First-principles data

Ti3TaRu2 [#123]
functional: SevenNet-l3i5 (machine-learned potential)
volume: 15.7 Å³/atom

UTi2O6 [C2/m], (110) surface, 6.8 Å film
functional: PBEsol+SOC
surface energy: 0.81 J/m2

KVCl6 [F-43m], (110) surface, 17.0 Å film
functional: SCAN+rVV10
electron affinity: 6.49 eV

MnCo2Pt5 [#42]
functional: PBEsol
density of states within about 0.4 eV of the Fermi level: 1.082 states/eV per atom
spin polarisation near the Fermi level: -34.21 %
largest spin moment on one atom: 3.590 μB

ZrNiBi [#216], Pt_{Ni}, 1 in 8
functional: PBEsol+DMFT
largest lasting moment of a d shell in the paramagnet: 0.038 μB
largest instantaneous moment of a d shell: 0.974 μB

12H-cadmium(II) iodide [#164]
functional: PET-MAD-S 1.6+D3(BJ) (machine-learned potential)
volume: 35.5 Å³/atom
measured: CdI2 (P3m1): volume 35.47 Å³/atom (diffraction)

CaCuBi [P63mc], Sn substituting for Bi, 1 in 8
functional: r2SCAN
remark: doubtful: it relaxed to a cell whose proportions differ from the given one's by over 8%
density of states within about 0.4 eV of the Fermi level: 0.186 states/eV per atom

Pd2AgSn [Fm-3m], (110) surface, 4.5 Å film
functional: r2SCAN+SOC
work function: 4.48 eV

PbSnSSe [#8], As_{S} (site 1 of 2), 1 in 9
functional: PBEsol
calculated gap between filled and empty levels: 0.000 eV
calculated widest gap near the Fermi level: 0.286 eV

Pt5GaP [#123], neutral Pt_{i}, 28-atom cell, from the pure elements
functional: PBEsol
formation energy: 3.06 eV

CaZnAs [#12], (110) slab, 11.6 Å film
functional: r2SCAN
ionization potential: 3.24 eV

ScZr2Co [Pnma], (110) surface, 7.6 Å film
functional: vdW-DF3-opt2
remark: doubtful: it includes the strain energy of another functional's geometry
surface energy: 1.80 J/m2

UCuAs2 [#129]
functional: HSE06
remark: doubtful: it includes the strain energy of another functional's geometry
formation energy: -0.85 eV/atom

Ba5Pt2In [#69], neutral V_{In}, 32-atom cell
functional: r2SCAN
mean outward shift of the defect site's first shell of neighbours: 0.067 Å
largest shift of a host atom: 0.179 Å

LaScGa2 [P4/mmm], Li substituting for Ga, 25% Li
functional: LDA
density of states within about 0.4 eV of the Fermi level: 0.737 states/eV per atom

KCu2NbSe4 [#6], As_{Se} (next to 1 Cu and 1 Nb), 1 in 16
functional: r2SCAN+D3(BJ)
substitution energy: 2.05 eV

K2AgVSe4 [#70], As_{Se}, 1 in 16
functional: PBEsol
remark: doubtful: it relaxed to a cell whose proportions differ from the given one's by over 8%
net spin moment of the cell: 1 μB
largest spin moment on one atom: 0.242 μB

CoPt3Ni2Al6 [#12]
functional: PBEsol+DMFT
remark: not the ground state
largest lasting moment of a d shell in the paramagnet: 0.633 μB
largest instantaneous moment of a d shell: 1.430 μB

SnZnSeTe, neutral V_{Zn} in a sheet, 36-atom cell
functional: r2SCAN
remark: doubtful
ionization potential: 6.14 eV

Au2AgAl [P4/mmm]
functional: LDA
remark: doubtful: it includes the strain energy of another functional's geometry
formation energy: -0.26 eV/atom

Ru2RhPt [P4mm]
functional: WC
density of states within about 0.2 eV of the Fermi level: 1.112 states/eV per atom
mean Fermi velocity: 4.763 10⁵ m/s

Pt5NiGe3 [#8], neutral V_{Ge} (next to 2 Ni and 7 Pt), 27-atom cell
functional: r2SCAN
density of states within about 0.4 eV of the Fermi level: 0.507 states/eV per atom

Au2AgCuIn [#160], (11-20) slab, 7.4 Å film
functional: HSE06
remark: doubtful: it includes the strain energy of another functional's geometry
surface energy: 0.65 J/m2

Hf2InN [#166], S_{N}, 1 in 7
functional: r2SCAN
lattice constant a: 3.267 Å
lattice constant c: 22.38 Å
mean distance from the doped site to its 6 nearest neighbours: 2.419 Å
change in volume per atom: 2.835 %

MgCd2S3 [#36], (100) slab, 18.4 Å film
functional: r2SCAN-L
electron affinity: 4.01 eV

Fe2Ni [#62], (001) slab, 11.3 Å film
functional: BEEF-vdW
remark: doubtful: it includes the strain energy of another functional's geometry
surface energy: 2.31 J/m2

SrWO4 (strontium tungsten oxide) [#36], (010) slab, 14.5 Å film
functional: r2SCAN
electron affinity: 3.96 eV

V3Cr5 [#123], neutral Vac_{Cr} (next to 9 Cr and 5 V), 32-atom cell, Cr-rich
functional: HSE06
remark: doubtful: it includes the strain energy of another functional's geometry
formation energy: 2.92 eV

SrCaMgAsSb [#36], (100) slab, 4.5 Å film
functional: HSE06
ionization potential: 3.73 eV

chalcopyrite copper aluminium diselenide [#122], P_{Se}, 1 in 16
functional: r2SCAN
lattice constant a: 5.569 Å
lattice constant c: 11.08 Å
mean distance from the doped site to its 4 nearest neighbours: 2.271 Å
change in volume per atom: -0.615 %

BaHfP2 [#12]
functional: HISS
calculated band gap: 0.00 eV

LaRh2P2 [#154], neutral Rh_{i}, 30-atom cell, from the pure elements
functional: r2SCAN
formation energy: 0.37 eV